In experiments on NiSi (Pnma), a = 5.186, b = 3.331, c = 5.625 Å (powder X-ray diffraction, on the paper's own axes). In experiments on unstrained NiSi (B31 (MnP type), Pnma), the density is 5.86 g/cm³.
Task: estimate the r2SCAN result for orthorhombic nickel monosilicide in Pnma (-1% uniaxial strain along [001]).
Answer: lattice constant a 5.119 Å, lattice constant b 3.366 Å, lattice constant c 5.503 Å, density 6.080 g/cm³, mean distance to the nearest neighbour 2.262 Å and shortest distance from Ni to its first shell of neighbours 2.262 Å

Q: What does r2SCAN give for NbRuNiAl in I-4m2 (at 6 GPa)?
A: The lattice constant a is 3.980 Å, the lattice constant c is 6.886 Å, the density is 8.516 g/cm³, the mean distance to the nearest neighbour is 2.631 Å, the shortest distance from Ni to its first shell of neighbours is 2.631 Å and the longest distance from Ni to its first shell of neighbours is 2.814 Å.

Q: What does rVV10 give for VSeBr in P21/m?
A: The lattice constant a is 6.113 Å, the lattice constant b is 3.686 Å, the lattice constant c is 6.255 Å, the density is 4.944 g/cm³, the mean distance to the nearest neighbour is 2.518 Å and the mean distance from Br to its 3 nearest neighbours is 2.702 Å.

Q: What does r2SCAN give for SrAu2P in I-4m2?
A: The lattice constant a is 4.379 Å, the lattice constant c is 9.612 Å, the density is 9.235 g/cm³ and the mean distance to the nearest neighbour is 2.616 Å.

Q: What does r2SCAN give for Mg2HgZn2O5 in R3m (at 3 GPa)?
A: The lattice constant a is 3.238 Å, the lattice constant c is 41.19 Å, the density is 6.129 g/cm³, the mean distance to the nearest neighbour is 1.969 Å, the shortest distance from O to its first shell of neighbours is 1.915 Å and the longest distance from O to its first shell of neighbours is 2.215 Å.

Q: What does r2SCAN give for InBN2 in P-4m2 (+1.5% biaxial strain in the (110) plane)?
A: The lattice constant a is 2.934 Å, the lattice constant c is 4.730 Å, the density is 6.270 g/cm³, the mean distance to the nearest neighbour is 1.793 Å, the shortest distance from In to its first shell of neighbours is 2.129 Å and the longest distance from In to its first shell of neighbours is 2.129 Å.

Task: estimate the r2SCAN result for Zn5S4Te in I-4m2.
Answer: lattice constant a 3.929 Å, lattice constant c 27.48 Å, density 4.563 g/cm³ and mean distance to the nearest neighbour 2.377 Å

Task: estimate the r2SCAN result for FePtNi in I4mm (+1.6% biaxial strain in the (110) plane).
Answer: lattice constant a 2.684 Å, lattice constant c 10.78 Å, density 13.25 g/cm³, mean distance to the nearest neighbour 2.536 Å, shortest distance from Fe to its first shell of neighbours 2.483 Å and longest distance from Fe to its first shell of neighbours 2.692 Å

Q: What does HSE06 give for In3GaP3As in Cm (-1.2% biaxial strain in the (001) plane)?
A: The lattice constant a is 13.53 Å, the lattice constant b is 4.078 Å, the lattice constant c is 7.225 Å, the density is 4.913 g/cm³, the mean distance to the nearest neighbour is 2.468 Å and the shortest distance from In to its first shell of neighbours is 2.521 Å.

Task: estimate the HSE06 result for BeCd3S2Se2 in R3m.
Answer: lattice constant a 4.068 Å, lattice constant c 40.46 Å, density 4.882 g/cm³ and mean distance to the nearest neighbour 2.417 Å

Measurements on SiO2 (I-42d) find a = 5.07, c = 7.17 Å (β-cristobalite). Measurements on SiO2 (amorphous, fused quartz fiber) find a density of 2.2 g/cm³.
Task: estimate the r2SCAN result for silica (SiO2) in I-42d.
Answer: lattice constant a 4.946 Å, lattice constant c 7.314 Å, density 2.230 g/cm³, mean distance to the nearest neighbour 1.613 Å, shortest distance from Si to its first shell of neighbours 1.613 Å and longest distance from Si to its first shell of neighbours 1.613 Å

Q: What does HSE06 give for MgCd3Te4 in P3m1 (+1% uniaxial strain along [1-100])?
A: The lattice constant a is 4.653 Å, the lattice constant c is 15.08 Å, the density is 5.158 g/cm³, the mean distance to the nearest neighbour is 2.828 Å, the shortest distance from Cd to its first shell of neighbours is 2.838 Å and the longest distance from Cd to its first shell of neighbours is 2.848 Å.